DFT results

- hedyphane (Ca2Pb3(AsO4)3Cl): r2SCAN shear modulus μ 28.0 GPa, Young's modulus E 73.8 GPa, Poisson coefficient 0.32, density 5.95 g cm⁻³, modulus of hydrostatic compression 65.2 GPa, universal anisotropic index 0.20 [experiment: density 5.81 g/cm³ (hedyphane, average value for the mineral)]
- MnAl12 (space group Im-3, #204): r2SCAN shear modulus μ 65.0 GPa, Young's modulus E 154 GPa, Poisson coefficient 0.19, density 3.03 g cm⁻³, modulus of hydrostatic compression 81.7 GPa, universal anisotropic index 0.00
- Cs3CoCl7 (space group P21/c): r2SCAN+U+rVV10 shear modulus μ 8.7 GPa, Young's modulus E 22.7 GPa, Poisson coefficient 0.30, density 3.54 g cm⁻³, modulus of hydrostatic compression 19.2 GPa, universal anisotropic index 1.0
- strontium metasilicate (space group P212121, #19): r2SCAN shear modulus μ 37.6 GPa, Young's modulus E 94.3 GPa, Poisson coefficient 0.26, density 3.82 g cm⁻³, modulus of hydrostatic compression 64.1 GPa, universal anisotropic index 0.18 [experiment: SrSiO3 (Pm-3m): bulk modulus 211 GPa (diamond-anvil cell P-V data); SrSiO3 (monoclinic, C2/c): density 3.65 g/cm³]
- Ba2Cu2ZrS5 (space group C2/m): r2SCAN shear modulus μ 34.1 GPa, Young's modulus E 86.0 GPa, Poisson coefficient 0.26, density 4.86 g cm⁻³, modulus of hydrostatic compression 59.5 GPa, universal anisotropic index 0.42
- BaPd2Ga5 (space group Immm, #71): r2SCAN shear modulus μ 37.2 GPa, Young's modulus E 94.3 GPa, Poisson coefficient 0.27, density 7.34 g cm⁻³, modulus of hydrostatic compression 66.8 GPa, universal anisotropic index 0.18
- ScZr2 (space group P6/mmm, #191): r2SCAN shear modulus μ 53.9 GPa, Young's modulus E 133 GPa, Poisson coefficient 0.24, density 5.47 g cm⁻³, modulus of hydrostatic compression 84.0 GPa, universal anisotropic index 0.15
- ScPd5Zn4 (space group P4/mmm, #123): r2SCAN shear modulus μ 33.1 GPa, Young's modulus E 92.4 GPa, Poisson coefficient 0.40, density 9.47 g cm⁻³, modulus of hydrostatic compression 147 GPa, universal anisotropic index 15
- Hf2GeP (space group P63/mmc, #194): r2SCAN shear modulus μ 74.2 GPa, Young's modulus E 188 GPa, Poisson coefficient 0.27, density 10 g cm⁻³, modulus of hydrostatic compression 132 GPa, universal anisotropic index 0.92
- Cr4GeSe8 (space group R-3m, #166): r2SCAN shear modulus μ 25.4 GPa, Young's modulus E 63.9 GPa, Poisson coefficient 0.26, density 5.30 g cm⁻³, modulus of hydrostatic compression 41.3 GPa, universal anisotropic index 0.84
- dolomite-type barium titanium borate: r2SCAN shear modulus μ 47.4 GPa, Young's modulus E 124 GPa, Poisson coefficient 0.31, density 4.18 g cm⁻³, modulus of hydrostatic compression 86.0 GPa, universal anisotropic index 4.3
- C12H32N2O9 (space group C2, #5): r2SCAN+rVV10 shear modulus μ 8.4 GPa, Young's modulus E 21.6 GPa, Poisson coefficient 0.28, density 1.35 g cm⁻³, modulus of hydrostatic compression 14.1 GPa, universal anisotropic index 1.5